{"compound": "Sc2Te2S", "space_group": "R-3m", "method": "HSE06+D3", "average volume per atom [Å³/atom]": 26.2}
{"compound": "SnMg4O5", "space_group": "I4/mmm", "method": "MACE-MPA-0 (machine-learned potential)", "average volume per atom [Å³/atom]": 11.6}
{"compound": "Cu4ZnGa3", "space_group": "R-3m", "method": "HSE03", "average volume per atom [Å³/atom]": 13.6}
{"compound": "GaB3N4", "space_group": "Imm2", "system": "P = 4 GPa", "method": "r2SCAN+D3(BJ)", "average volume per atom [Å³/atom]": 9.6}
{"compound": "FeIr3Ga2", "space_group": "P4/mmm", "system": "-1% biaxial strain parallel to (110)", "method": "PBEsol", "average volume per atom [Å³/atom]": 13.4}
{"compound": "cadmium germanium phosphide chalcopyrite", "system": "I-42d ordering", "experimental value": "CdGeP2 (I-42d): volume 22.15 Å³/atom (diffraction)", "method": "PET-OMAD-S (machine-learned potential)", "average volume per atom [Å³/atom]": 22.1}
{"compound": "Na5HF4", "space_group": "C2/m", "system": "-0.5% biaxial strain parallel to (010)", "method": "PET-OMAD-S+D3(BJ) (machine-learned potential)", "average volume per atom [Å³/atom]": 12.0}
{"compound": "Ga3B3N4P2", "space_group": "P3m1", "method": "r2SCAN+rVV10", "average volume per atom [Å³/atom]": 11.1}
{"compound": "cesium hexafluoroosmate(V) (CsOsF6)", "space_group": "R-3m", "method": "r²SCAN", "average volume per atom [Å³/atom]": 18.4}
{"compound": "C12H12N2S2", "space_group": "P-1", "method": "rVV10", "average volume per atom [Å³/atom]": 10.2}
{"compound": "Sb2AsO2", "space_group": "C2/m", "method": "r2SCAN+D3(BJ)", "average volume per atom [Å³/atom]": 20.0}
{"compound": "In2Ga3P4As", "space_group": "Cm", "system": "-2% uniaxial strain along [100]", "method": "HSE06", "average volume per atom [Å³/atom]": 22.6}